Calculated properties

Crystal & Space group & lab value & Functional & Mean atomic volume [Å3/atom] \\
\hline
ScTc4Ge2 & P42/mnm & - & r2SCAN meta-GGA & 16 \\
Ga1 Si1 Te2 Zr2 & P4̄m2, tetragonal & - & r2SCAN meta-GGA & 24 \\
Ca5 Ge3 Y1 & Imm2, orthorhombic & - & GGA-PBEsol & 29 \\
Be2 Mg1 N2 & P3̄m1, trigonal & volume = 7.70 Å³/atom (diffraction) & r2SCAN meta-GGA & 8 \\
Cu2 Se1 & P3̄m1, trigonal & Cu2 Se1 (F-43m): volume = 16.60 Å³/atom (diffraction) & r2SCAN meta-GGA & 17 \\
Bi2WO6 & P212121 & Bi2WO6 (Pca21): volume = 13.53 Å³/atom (296 K, diffraction) & HSE06 hybrid DFT & 15 \\
Co1 Zr3 & Pnma, orthorhombic & Co1 Zr3 (Cmcm): volume = 19.83 Å³/atom (diffraction) & r2SCAN meta-GGA & 20 \\
ZnP2 & P41212 & volume = 19.82 Å³/atom (diffraction) & r2SCAN+rVV10 & 19 \\
Ga4AlN5 & I-4m2 & - & r2SCAN meta-GGA & 11 \\
Sc4C3 & I-43d & - & HSE06 hybrid DFT & 13 \\
Al1 Ni5 Se1 & P4/mmm, tetragonal & - & r2SCAN meta-GGA & 12 \\
Cu1 Mo1 O3 & P1̄, triclinic & - & r2SCAN+U & 11 \\
KNaCaLu4O8 & P21/m & - & r2SCAN meta-GGA & 15 \\
Pr5 Sn2 Te2 & I4/mmm, tetragonal & - & r2SCAN meta-GGA & 33 \\
Bi1 Ce1 Hf10 O24 & P1, triclinic & - & r2SCAN meta-GGA & 12 \\
Bi12 In1 Ir1 O24 Y2 & R3̄, rhombohedral & - & r2SCAN meta-GGA & 17 \\
LiAg3HfTe4 & P-43m & - & r2SCAN+rVV10 & 30 \\
Bi1 O4 Te1 & Cc, monoclinic & - & r2SCAN meta-GGA & 14 \\
Al1 Ga2 Hg2 In1 S8 & C2, monoclinic & - & HSE06+D3 & 23 \\
CaB₅C₂N₂H₃ & Cmc2₁, orthorhombic & - & r2SCAN meta-GGA & 9 \\
Mn2 Rh1 Te2 & P4̄m2, tetragonal & - & r2SCAN meta-GGA & 22 \\
C1 Te1 Y2 & R3̄m, rhombohedral & - & r2SCAN+rVV10 & 22 \\
La3 Li1 N1 & Pm3̄m, cubic & - & r2SCAN+rVV10 & 27 \\
GaAl3As4 & P-43m & - & r2SCAN meta-GGA & 23 \\